- B2 TiAu (space group Pm-3m, #221): AM05 DOS near EF (about ±0.2 eV) 1.740 states/eV per atom, average Fermi velocity 2.604 10⁵ m/s, largest single-site spin moment (m_max) 0.000 Bohr magnetons; vs measured: TiAu (orthorhombic Pmma): ordered moment = 0.15 μB (for Ti, neutron diffraction)
- Zr2MnZn (space group P4/mmm, #123): LDA DOS near EF (about ±0.2 eV) 0.766 states/eV per atom, average Fermi velocity 3.526 10⁵ m/s
- AuCd2GaS4 (space group I-42m, #121): HSE calculated minimum direct band gap 1.445 eV, harmonic mean of the directional hole effective masses 0.525 m_0
- MgHg3S4 (space group P-43m): rSCAN (remark: doubtful: it includes the strain energy of another functional's geometry) enthalpy of formation -0.6 eV atom⁻¹
- Cd2GeSe4 (space group I-4, #82): LAK calculated band-gap energy 1.7 eV
- SrCuF4 (space group I4/mcm, #140): HSE largest single-site spin moment (m_max) 0.806 Bohr magnetons
- PbSe2 (space group Pbcn, #60): HSE strong optical absorption onset E_onset at 10 μm⁻¹ 1.066 eV, power reflection coefficient at 589 nm 31.11 %, 589 nm refractive index 3.239, 193 nm refractive index 1.073, optical extinction coefficient at a wavelength of 193 nm 2.162
- TiOCl (space group Pmmn): LDA (remark: doubtful: the average over energy may be far from the value at the Fermi level itself, and can even change the other way) DOS near EF (about ±0.2 eV) 0.520 states/eV per atom
- PbCu3O2Se2 (space group Fmm2): HSE volume per atom 20 Å^3/atom
- C (space group C2/m, #12), -0.5% uniaxial strain parallel to [100]: MACE-MPA-0 (machine-learned potential) elastic strain energy 0.557 meV atom⁻¹, uniaxial tensile stress (negative in compression) -5.831 GPa
- Zr2GeC MAX phase (space group P63/mmc): PET-MAD-S 1.6 (machine-learned potential) lowest Γ-point phonon frequency excluding acoustic modes (imaginary reported as negative) 85.35 cm⁻¹
- CrB-type VB (space group Cmcm, #63), -3% uniaxial strain parallel to [010]: mBEEF DOS near EF (about ±0.2 eV) 0.272 states/eV per atom, average Fermi velocity 3.864 10⁵ m/s, elastic strain energy 17.81 meV atom⁻¹, uniaxial tensile stress (negative in compression) -22.07 GPa
- C14H12N2O4 (space group P-1, #2), under biaxial strain of -0.8% in the (001) plane: rVV10 calculated minimum direct band gap 2.798 eV
- Fe6In2SnSb (space group P-6m2): r²SCAN DOS near EF (about ±0.2 eV) 0.627 states/eV per atom, spin polarization ratio near the Fermi energy -59.60 %, largest single-site spin moment (m_max) 2.919 Bohr magnetons
- HfZrMo4O16 (space group C2, #5), under biaxial strain of -0.5% in the (001) plane: r²SCAN unit-cell edge length a 11.44 Å, b-axis length 7.817 Å, lattice parameter c 7.455 Å, crystal density 5.339 g/cc, ⟨dNN⟩ 1.829 Å, shortest bond length from Hf to its first coordination sphere 2.097 Å
- Cu2CoGaSe4 (space group I-42m): MACE-MPA-0 (machine-learned potential) enthalpy of formation -0.3 eV atom⁻¹
- Sr2Zr3O8 (space group C2/m, #12): SevenNet-0+D3(BJ) (machine-learned potential) lowest Γ-point phonon frequency excluding acoustic modes (imaginary reported as negative) 95.97 cm⁻¹
- LaRhPdSbAs (space group P4/nmm), -4.5% biaxial strain in the (001) plane, other dimensions held: GGA-PBEsol (remark: doubtful) DOS near EF (about ±0.2 eV) 0.374 states/eV per atom
- GeCN2 (space group P6_3/mmc, #194): HSEsol calculated minimum direct band gap 1.861 eV
- TiNiAl4 (space group P-1, #2): LDA calculated band-gap energy 0.0 eV
- Y3Fe3Sn (space group Cmcm, #63): GGA-PBEsol enthalpy of formation -0.2 eV atom⁻¹
- HfZr2S3Se3 (space group Cm, #8), +1.6% biaxial strain parallel to (001), zero out-of-plane strain: HLE16 harmonic mean of the directional hole effective masses 1.052 m_0
- C12H14Ru (space group P212121), at 4.5 GPa: HISS calculated minimum direct band gap 4.316 eV
- KBaSb (space group P-62m, #189): N12 Debye temperature (elastic) 164.8 K